DFT results

## MgFe2 (space group P6_3/mmc), (10-10) surface plane, 12.4 Å film
r²SCAN results
calculated energy band gap: 0.00 eV

## Tl4ZrTe4 (space group P-1)
HSE06 results
calculated energy band gap: 0.88 eV

## La5In3 (space group I4/mcm), (100) surface plane, 12.7 Å film
HISS results
calculated energy band gap: 0.00 eV

## In2GaP2As (space group I-4m2), (100) surface plane, 6.1 Å film
HSE06 results
calculated energy band gap: 0.85 eV

## WFePt2 (space group P4/mmm), (110) surface plane, 5.8 Å film
r²SCAN results
calculated energy band gap: 0.00 eV

## ZrTiNbN3 (space group C2/c), (010) surface plane, 9.3 Å film
HSE12s results
calculated energy band gap: 0.00 eV

## Zr3Ir2RhIn3 (space group P-62m)
LDA results
calculated energy band gap: 0.00 eV

## Ga2SiTe (space group I-42d)
HSE06 results
calculated energy band gap: 1.49 eV

## FeSi2 (space group P4/mmm)
TM results
calculated energy band gap: 0.00 eV
experimental value: FeSi2 (Cmce): band gap = 0.88 eV (thermal gap extrapolated to 0 K, intrinsic resistivity)

## WIr2Al (space group P4/mmm), (110) surface plane, 10.0 Å film
HSE12s+SOC results
calculated energy band gap: 0.00 eV

## Co2Sb3 (space group R-3c), (10-11) surface, 5.2 Å film
GGA-PBEsol results
calculated energy band gap: 0.00 eV

## CaAuAl2 (space group Cmcm), (001) surface plane, 7.0 Å film
TM results
calculated energy band gap: 0.00 eV

## RuCoPbO6 (space group P312), (11-20) surface plane, 5.0 Å film
HSE06 results
calculated energy band gap: 1.88 eV

## FePd2Ni6 (space group C2/m), (010) surface plane, 5.3 Å film
HSE03 results
calculated energy band gap: 0.00 eV

## SrNiSi2, slab model of the (11-20) surface, about 10 Å thick (on the ordered crystal's own axes)
HSE06 results
calculated energy band gap: 0.00 eV

## SrGe2As2 (space group R-3m), free-standing 2D crystal, 2 layers
HSEsol results
calculated energy band gap: 0.42 eV

## NbMo8 (space group I4/mmm), (110) surface plane, 20.0 Å film
HSE06 results
calculated energy band gap: 0.00 eV

## Li2ZnGeO4 (space group Pmn21)
r²SCAN+rVV10 results
calculated energy band gap: 3.80 eV

## Co2PtNi2 (space group C2/m), (001) surface, 8.1 Å film
HSEsol results
calculated energy band gap: 0.00 eV

## Ca2NH (space group R-3m), (11-20) surface plane, 3.5 Å film
HSE06 results
calculated energy band gap: 2.10 eV

## Pb2SeTe (space group I4_1/amd), (001) surface plane, 9.4 Å film
TASK results
calculated energy band gap: 1.25 eV
experimental value: bulk PbSe0.5Te0.5 (alloy, Fm-3m): band gap = 0.3 eV (300 K, optical gap)

## Ba3SrCa4Bi4S2 (space group Amm2)
HSE06 results
calculated energy band gap: 1.12 eV

## Pd6SnTe2 (space group I4mm), (100) surface, 6.0 Å film
HSE12s results
calculated energy band gap: 0.00 eV

## Li2H6PtO6 (space group P-3)
r²SCAN+D3(BJ) results
calculated energy band gap: 2.99 eV